formula	symmetry	observed	functional	volume [Å³/atom]
MgHfIrCu	F-43m	-	r²SCAN	16.0
orthorhombic Ca<sub>2</sub>Ni<sub>3</sub>B<sub>6</sub>	Cmmm, #65	-	r²SCAN	10.5
tetragonal Zn<sub>3</sub>Ga<sub>2</sub>Cr<sub>12</sub>S<sub>24</sub>	I-4m2, #119	-	r²SCAN	18.2
KCu2F5	Imma	-	r2SCAN+U	14.1
monoclinic Y<sub>5</sub>Ru<sub>3</sub>	C2/m, #12	-	r²SCAN	23.8
rhombohedral SrYIn<sub>4</sub>O<sub>8</sub>	R3m, #160	-	r²SCAN	15.1
monoclinic NaBa<sub>2</sub>LaS<sub>4</sub>	P2/m, #10	-	r2SCAN+rVV10	28.8
tetragonal Ta<sub>2</sub>MoPd	P4/mmm, #123	-	r²SCAN	16.6
Tb3SiBr3	I4132	volume = 26.93 Å³/atom (293 K, diffraction)	r2SCAN+rVV10	27.1
monoclinic Cs<sub>3</sub>PbPu<sub>2</sub>O<sub>9</sub>	Cm, #8	-	r²SCAN	18.7
monoclinic Fe<sub>2</sub>Pd<sub>5</sub>	C2/c, #15	-	r²SCAN	14.4
orthorhombic RbKPuO<sub>4</sub>	Cmcm, #63	-	r2SCAN+U	18.1
tetragonal CrZrTaO<sub>6</sub>	P4<sub>2</sub>nm, #102	-	r2SCAN+U	11.5
monoclinic Ca<sub>4</sub>IrPd	C2/c, #15	-	r²SCAN	27.3
orthorhombic Pt<sub>2</sub>Ge	Pnma, #62	-	r²SCAN	15.7
triclinic SrCa<sub>3</sub>La<sub>2</sub>Sb<sub>2</sub>O<sub>12</sub>	P1, #1	-	r²SCAN	13.9